First-principles data

Formula	Space group	Case	Functional	Average volume per atom [Å3/atom]	measured
Ga2AlP2As	P3m1, No. 156	-	MS0	21.2	-
MgMn4Se2Te3	I-4m2	-	HISS	30.2	-
ordered Ta0.5Nb1.5Ni	Amm2, No. 38	-	BEEF-vdW	15.7	-
ordered K0.5Li0.5CuBr2	I222, No. 23	-	DFT-HSE06	29.5	-
SrGaSi	P-6m2, No. 187	-	DFT-PBEsol	23.2	-
In5P2As3	Cm	at 3 GPa	DFT-PBEsol	25.8	-
ZnVAlO4	Imma	-	HISS	9.9	-
ordered TaAl0.75Ga0.25B	Cm, No. 8	-	DFT-r2SCAN	12.4	-
Cs2Sr2AsBi	P4mm, No. 99	-	r2SCAN+D3(BJ)+SOC	44.8	-
CrNi2Ag	P4/mmm	-	DFT-r2SCAN	12.3	-
PdSe2Br2Cl4	P-1, No. 2	P = 4 GPa	r2SCAN+D3(BJ)	23.3	-
YMoO4	C2/c, No. 15	-	DFT-PBEsol	11.9	-
Cu2TlAlSe2S2	P1, No. 1	-	SevenNet-l3i5 (machine-learned potential)	22.4	-
ScCoFeGe2	F222, No. 22	-	DFT-PBEsol	14.5	-
YAlSi2	P-3m1, No. 164	-	DFT-r2SCAN	19.6	-
Sr2Au2Zn3Si3	C2	-	vdW-DF	21.8	-
Pt3Si2	P-3m1, No. 164	-	DFT-PBEsol	15.7	-
Ta2Al3Sn	Fmmm	-	DFT-HSE06	21.7	-
Sc3NbO	Pm-3m	-	r2SCAN+D3(BJ)	17.0	-
KLiS	P-6m2, No. 187	-	DFT-PBEsol	22.5	-
Mg4PtPdGe2	P-6m2	-	BEEF-vdW	18.4	-
LiIn2PS2	I-4m2, No. 119	-	vdW-DF-cx	24.1	-
ordered Mg0.25Hg0.5Zn0.25S	I-42m, No. 121	-	DFT-PBEsol	23.0	-
CoPtF6	R-3, No. 148	P = 3 GPa	HISS	12.0	CoPtF6 (R-3) at ambient pressure: volume = 12.46 Å³/atom (diffraction)
SrCaSi	P4_2/mmc, No. 131	-	SevenNet-0 (machine-learned potential)	33.5	SrCaSi (Pnma): volume = 30.63 Å³/atom (diffraction)
BeZn4S4Te	R3m, No. 160	-	PET-MAD-S 1.6 (machine-learned potential)	20.2	-
Zr2CuAs4	P-4m2, No. 115	-	HSE12s+SOC	18.5	-
YScCuNi	F-43m, No. 216	-	DFT (LDA)	16.9	-
ordered Mg0.25Cd0.25Zn0.5Te0.75S0.25	Cm, No. 8	-	DFT-r2SCAN	28.8	-
MgRh5	P-62m	-	DFT-HSE06	13.9	-
SrCdC2N4	R-3m, No. 166	(1+1) SL	PET-OMat-S (machine-learned potential)	15.6	-
SrAsH	P2_1/m, No. 11	-	rSCAN	22.4	-